Computed values

1. AsBi2S in R-3m: r2SCAN N(E) within ~0.2 eV of EF 0.483 states/eV per atom, ⟨vF⟩ 8.518 10⁵ m/s
2. Al8CuFeIr4 in Pmmm: OFR2 (remark: doubtful: it includes the strain energy of another functional's geometry) mixing energy relative to FeIr2Al4 and CuIr2Al4 in the P4/mmm structure -0.578 meV atom⁻¹
3. w-BN, arsenic substitutional on nitrogen (As_N), site fraction 1/36: r2SCAN substitutional energy 9.90 eV
4. ZrW2O8 in C2/c: PET-MAD-S 1.6 (machine-learned potential) K0 122 GPa [lab value: ZrW2O8 (P213): bulk modulus 104.3 GPa (0 K, resonant ultrasound)]
5. BaCuGa2 in Cmcm, (001) surface plane, film thickness 7.1 Å: r2SCAN+D3(BJ)-ATM surface energy γ 1.06 J/m^2
6. AsHfP in P4/nmm: SevenNet-l3i5 (machine-learned potential) (remark: without LO-TO splitting) ω_max(Γ) 302 cm-1
7. CdGe2O6Sn in C2/c, (010) surface plane, film thickness 10.0 Å: HSE12s ionisation energy 5.97 eV
8. HfYZn2 in P4/mmm, lithium substitutional on zinc (Li_Zn), site fraction 1/16: PBEsol N(E) within ~0.4 eV of EF 0.769 states/eV per atom
9. MgRu2Ge2 in I4/mmm, (100) surface, 4.2 Å film: r2SCAN work function φ 4.55 eV
10. ordered Mg0.4Cd0.6Te in Cm, manganese substitutional on cadmium (Mn_Cd) (site 1 of 3), site fraction 1/9: optPBE-vdW M_tot per cell 5.002 Bohr magnetons, maximum local spin moment 4.210 Bohr magnetons
11. MgO3Zn2 in I-4m2, neutral oxygen vacancy (V_O) (next to 2 Mg and 2 Zn), 30-atom host supercell, chemical potentials taken from the elemental phases: optB88-vdW (remark: doubtful: it includes the strain energy of another functional's geometry) energy of formation 5.19 eV
12. P2SrZn2 in I4/mmm: PBEsol+U (remark: doubtful: the gap is so narrow that the bands may be inverted) mh* (harmonic average over directions) 0.321 m0
13. GeHfSiTi in P2_1/m: r2SCAN calculated E_gap 0.00 eV
14. NiRhTa6 in Pm-3: PBEsol mean atomic volume 16.3 Å^3/atom
15. Ru3Ti2Zr in P4/mmm, (110) surface plane, film thickness 6.6 Å: r2SCAN N(E) within ~0.2 eV of EF 0.726 states/eV per atom
16. La2Ni2Ga in Cmmm, (110) surface, 11.3 Å film: r2SCAN+SOC N(E) within ~0.2 eV of EF 0.691 states/eV per atom
17. ZnCdSb2Te4Cl2 in C2/m: r2SCAN mh* (harmonic average over directions) 0.645 m0
18. CsLaSTe in R3m, lutetium substitutional on lanthanum (Lu_La), site fraction 1/13: LDA (remark: doubtful: it includes the strain energy of another functional's geometry) substitutional energy 0.57 eV
19. LaYAgZn in P4mm: PBEsol elastic stiffness constant C13 54.57 GPa, elastic stiffness constant C33 77.96 GPa, elastic stiffness constant C44 32.82 GPa, Hill-averaged Poisson ratio 0.329, polycrystalline longitudinal sound velocity 3.689 km/s, transverse wave speed cT in a polycrystalline solid 1.861 km/s
20. Au5Hf in Cmmm, (010) surface plane, film thickness 12.0 Å: vdW-DF-C09 (remark: doubtful: it includes the strain energy of another functional's geometry) surface energy γ 1.57 J/m^2
21. BCaIr in C2/m, (110) surface plane, film thickness 10.9 Å: HSE06 N(E) within ~0.2 eV of EF 0.215 states/eV per atom
22. AlLiP2S6, selenium substitutional on phosphorus (Se_P) in a sheet, site fraction 1/8: PBEsol M_tot per cell 1 Bohr magnetons, maximum local spin moment 0.254 Bohr magnetons
23. Ga2Rh2Y in P4/nmm, (100) surface plane, film thickness 8.4 Å: PET-OMAD-S (machine-learned potential) surface energy γ 1.37 J/m^2
24. Cr2RuV3 in P4/mmm, (110) surface plane, film thickness 6.2 Å: HSE06 N(E) within ~0.2 eV of EF 0.700 states/eV per atom
25. C40 Si2Ta, sodium substitutional on silicon (Na_Si), 5.56% Na doping: r2SCAN N(E) within ~0.4 eV of EF 0.278 states/eV per atom
26. IrLa2 in P-3m1, (10-10) surface plane, film thickness 7.3 Å: r2SCAN surface energy γ 0.91 J/m^2
27. RhSn4 in Ccce, (110) surface plane, film thickness 5.5 Å: r2SCAN work function φ 4.47 eV
28. AlIr3V2 in P4/mmm, (110) surface plane, film thickness 3.9 Å: r2SCAN+SOC N(E) within ~0.2 eV of EF 1.058 states/eV per atom
29. Ag2As2CuFeO8 in P-4: r2SCAN mass per unit volume 5.190 g/cm3, mean nearest-neighbour (NN) spacing 1.835 angstrom, lattice parameter along the a axis 5.687 angstrom, c lattice constant 6.063 angstrom, mean Cu–neighbor distance (4 nearest neighbors) 1.965 angstrom, mean Fe–neighbor distance (4 nearest neighbors) 1.971 angstrom
30. CdCuGd in P31m, platinum substitutional on copper (Pt_Cu) (6-fold site), site fraction 1/9: PBEsol lattice parameter along the a axis 7.360 angstrom, c lattice constant 3.949 angstrom, average bond length at the dopant site (6 nearest neighbors) 2.784 angstrom, atomic volume change ΔΩ/Ω0 0.832 %
31. In3S2Se2 in P-1: PBEsol N(E) within ~0.4 eV of EF 0.191 states/eV per atom
32. GdTe2 in P4/nmm, (100) surface plane, film thickness 4.4 Å: HSE06 (remark: doubtful) calculated E_gap 0.66 eV